DFT results

GGA-PBE gives RuZrHf2N4 in Pmmm, no. 47 (under biaxial strain of -0.8% in the (001) plane) a volume of 11.3 Å³/atom.
GLLB-SC predicts that OsSb2 in Pnnm, no. 58 (+1% uniaxial deformation along [100]) has a calculated band gap of 0.41 eV. In experiments on unstrained OsSb2 (Pnnm), the band gap is 0.2 eV.
GGA-PBE predicts that ZrTi3N4 in C2/m (+1.5% uniaxial strain along [001]) has a volume of 10.3 Å³/atom.
GGA-PBEsol predicts that CuK2F4 in I4/mmm, no. 139 (remark: not the ground state) has a volume of 15.0 Å³/atom. Measurements on it find a volume of 15.64 Å³/atom (diffraction).
GGA-PBE predicts that GeSi5 in Imm2, no. 44 has a hole mass (harmonic mean over directions) of 0.197 m_e.
MACE-MPA-0 (machine-learned potential) gives Al3PAs2 in Imm2, no. 44 a lowest optical phonon at the zone centre (negative if imaginary) of 103.4 cm⁻¹.
GGA-PBE gives ordered CdS0.5Se0.5 in R-3m, no. 166 (under biaxial strain of -1.6% in the (0001) plane) a strain normal to the (0001) plane of 1.429 %.
PET-OMAD-S (machine-learned potential) predicts that ordered Cd1.5Zn1.5CTe in Cmm2, no. 35 has a bulk modulus of 70 GPa.
PET-OMat-S+D3(BJ) (machine-learned potential) predicts that SiSSe in P3m1, no. 156 (using the GeSSe cell parameters) has a shear modulus (Hill average) of 13.97 GPa, a Young's modulus (Hill average) of 32.98 GPa, an elastic constant C11 of 110.2 GPa, an elastic constant C12 of 28.38 GPa, an elastic constant C13 of 0.99 GPa and an elastic constant C33 of 2.85 GPa.
DFT-LDA predicts that Sn3Si7 in R3m (remark: doubtful: it includes the strain energy of another functional's geometry) has a formation energy of 0.15 eV/atom.
PET-OMat-S+D3(BJ) (machine-learned potential) gives ordered AlP0.6As0.4 in I-4m2, no. 119 (under biaxial strain of -2.25% in the (110) plane) a volume of 20.7 Å³/atom.
PBE+rVV10L predicts that B1 InN (under 3 GPa pressure) has a density of states within about 0.2 eV of the Fermi level of 0.010 states/eV per atom.
GGA-PBE predicts that Au5Sr in P6/mmm, no. 191 (-0.75% uniaxial deformation along [0001]) has a density of states within about 0.2 eV of the Fermi level of 0.368 states/eV per atom, an energy relative to the unstrained cell of 0.540 meV/atom and a uniaxial stress, positive in tension of -0.727 GPa.
DFT-LDA gives ScInN2 in P3m1 (+1.2% biaxial strain in the (0001) plane) an energy relative to the unstrained cell of 2.340 meV/atom and a mean in-plane stress, positive in tension of 2.187 GPa.
PET-MAD-S 1.6 (machine-learned potential) gives alpha-Bi2Mg3 a volume of 28.0 Å³/atom.
SevenNet-0 (machine-learned potential) predicts that TaWN2 in P3m1 (+1.5% biaxial strain in the (0001) plane) has a volume of 12.8 Å³/atom.
DFT-LDA predicts that hexagonal Mg2Ni in P6222 (-3% uniaxial strain along [0001]) has a mean transverse strain of 0.734 %.
DFT-LDA predicts that PbGe in F-43m, no. 216 (under biaxial strain of +0.75% in the (110) plane) has a density of states within about 0.2 eV of the Fermi level of 0.192 states/eV per atom and a mean Fermi velocity of 7.589 10⁵ m/s.
DFT-LDA gives ReMoS4 in Cm, no. 8 a density of states within about 0.2 eV of the Fermi level of 0.456 states/eV per atom.
r²SCAN gives Ru6LaLuSi4 in P6/mmm, no. 191 (under biaxial strain of -2% in the (0001) plane) a volume of 15.8 Å³/atom.
MACE-MPA-0 (machine-learned potential) gives AuAgMg2 in P4/mmm a formation energy of -0.44 eV/atom.
MACE-MPA-0 (machine-learned potential) predicts that monoclinic Ga2O3 (under biaxial strain of +2% in the (001) plane) has an energy relative to the unstrained cell of 8.339 meV/atom and a mean in-plane stress, positive in tension of 5.985 GPa.
DFT-LDA gives VN in P63/mmc, no. 194 (NiAs-type starting geometry) a density of states within about 0.2 eV of the Fermi level of 0.497 states/eV per atom and a mean Fermi velocity of 2.750 10⁵ m/s.
HSE06@PBE predicts that AlBPSb in R3m (on the lattice of GaBPSb) has a calculated smallest direct gap of 2.084 eV.
GGA-PBE gives YGd in R-3m, no. 166 (using the LaY cell parameters) a density of states within about 0.2 eV of the Fermi level of 2.071 states/eV per atom, a mean Fermi velocity of 2.288 10⁵ m/s, a spin polarisation near the Fermi level of -19.85 % and a largest spin moment on one atom of 6.896 μB.
HSEsol predicts that Ni3LaB4O12 in R32, no. 155 has a largest spin moment on one atom of 1.223 μB.
PBE+D3(BJ) predicts that Sn2VS3Se3 in P3m1, no. 156 (under biaxial strain of -1% in the (0001) plane) has a volume of 21.8 Å³/atom.
GGA-PBE gives Ta3CrO8 in Immm (on the lattice of V3CrO8) a density of states within about 0.4 eV of the Fermi level of 0.253 states/eV per atom, a spin polarisation near the Fermi level of -47.68 % and a largest spin moment on one atom of 2.380 μB.
AM05 predicts that Ti2LaRbS6 in P4/mmm, no. 123 (remark: doubtful: it includes the strain energy of another functional's geometry) has a formation energy of -1.39 eV/atom.
DFT-LDA predicts that TiTaSi2 in Cmmm, no. 65 (under biaxial strain of +1.6% in the (010) plane) has a longest distance from Si to its first shell of neighbours of 2.930 Å and a strain normal to the (010) plane of -1.406 %.
MACE-MPA-0 (machine-learned potential) gives NiPd5Si3 in Amm2, no. 38 a bulk modulus of 165 GPa.
rev-vdW-DF2 gives Mo3VSTe7 in P3m1, no. 156 a volume of 24.2 Å³/atom.